Crystal  Symmetry  expt.  Functional  Remark  Volume [Å³ per atom]
NiCo2Si6  Immm, orthorhombic  -  MACE-MPA-0 (machine-learned potential)  -  13.1
Tl2O (thallous oxide)  R-3m, rhombohedral  volume = 22.51 Å³/atom (diffraction)  rev-vdW-DF2  -  23.3
PtCoSi4  R-3m, rhombohedral  -  MACE-MPA-0 (machine-learned potential)  -  14.6
RuBiO3  R3c, rhombohedral  -  SevenNet-0 (machine-learned potential)  doubtful: it relaxed to a cell whose proportions differ from the given one's by over 8%  13.1
Ta2ZrC3  Immm, orthorhombic  -  PET-OMat-S (machine-learned potential)  -  11.7
GaIn2AlO6  R3, rhombohedral  -  PBEsol  -  10.9
CuSnO2  Cm, monoclinic  -  rVV10  -  15.4
orthorhombic tridymite (silicon dioxide)  C2221, orthorhombic  volume = 15.08 Å³/atom (diffraction)  PBEsol  -  15.3
GeZrO4  Cmmm, orthorhombic  GeZrO4 (I41/a): volume = 10.41 Å³/atom (diffraction)  rigid-ion Morse (force field)  -  11.1
ZnCd4Te5  P1, triclinic  -  PET-OMAD-S (machine-learned potential)  -  32.9
InS (indium monosulfide)  Pnnm, orthorhombic  volume = 23.29 Å³/atom (diffraction)  PBE  -  25.7
GaInAs2  P3m1, trigonal  -  PBEsol  -  25.4
ZnHfO3  R3c  -  PBEsol  -  11.4
Co4Si3Ge  Im-3m, cubic  -  PBEsol  -  10.8
HfGeO4 (hafnium germanate)  P21/c, monoclinic  HfGeO4 (I41/a): volume = 10.34 Å³/atom (diffraction)  MACE-MPA-0+D3(BJ) (machine-learned potential)  -  10.9
gray tin (tin)  -  volume = 34.19 Å³/atom (diffraction)  r2SCAN  -  35.4
FeTaO4 (iron(III) tantalate)  P21/c, monoclinic  -  r2SCAN  not the ground state  11.2
BaN2 (barium pernitride)  C2/c, monoclinic  volume = 18.37 Å³/atom (295 K, diffraction)  PET-OMAD-S (machine-learned potential)  -  18.0
ZnAg2SiSe4  I-4, tetragonal  -  MACE-MPA-0 (machine-learned potential)  -  24.9
3C-SiC  F-43m  volume = 10.35 Å³/atom (diffraction)  LDA  -  10.1
AlIn2Sc3N6  P2/m, monoclinic  -  PBEsol  -  11.2
D03 W3Ta  -  -  PBE  -  16.4
InTlIBr  P4mm, tetragonal  -  LDA  -  31.2
ZrHfSe2Te2  P2/m, monoclinic  -  rVV10  -  28.9